Simulation summary

r2SCAN gives ordered Pb2HgSeTe0.5S1.5 (C2, monoclinic) a volume of 29 Å^3/atom. GFN1-xTB (tight binding) predicts that ordered InP0.5As0.25Sb0.25 (P3m1, trigonal) has a volume of 29 Å^3/atom. SCAN+rVV10 predicts that zinc-blende BeSe (F-43m) has a volume of 17 Å^3/atom. PBEsol predicts that AlCuN (P4/nmm, tetragonal) (P = 12 GPa) has a volume of 9 Å^3/atom. PET-MAD-S 1.6 (machine-learned potential) predicts that CsN3 (P4/mmm) has a volume of 23 Å^3/atom. N12 gives TiSiC2 (P3m1, trigonal) (P = 6 GPa) a volume of 11 Å^3/atom. PBEsol predicts that LuNbS4 (I4_1/a, tetragonal) has a volume of 21 Å^3/atom. SCAN+rVV10 gives CdB2SiO6 (R-3, rhombohedral) a volume of 9 Å^3/atom. GFN1-xTB (tight binding) predicts that Cu2ZnBr4 (P-42m, tetragonal) has a volume of 27 Å^3/atom. r2SCAN gives Ga2O3 (R-3, rhombohedral) a volume of 10 Å^3/atom. As measured, Ga2O3 (C2/m) has a volume of 10.44 Å³/atom (273 K, diffraction). PBEsol gives In3P2As (P-3m1) (-0.5% uniaxial strain along [0001]) a volume of 21 Å^3/atom. rev-vdW-DF2 gives MgZr3 (Pmm2, orthorhombic) a volume of 22 Å^3/atom. r2SCAN gives rhombohedral LaGaO3 (R-3c) (-1% uniaxial strain along [0001]) a volume of 12 Å^3/atom. Measurements on unstrained LaGaO3 (R-3c) find a volume of 11.91 Å³/atom (diffraction). HSE06 predicts that LiCuInAlTeS3 (P1, triclinic) has a volume of 23 Å^3/atom. r2SCAN+D3(BJ)-ATM predicts that ordered YInSe0.5S2.5 (Cm, monoclinic) has a volume of 26 Å^3/atom. HSE06 predicts that Mg6AlGa (P4/mmm) has a volume of 21 Å^3/atom.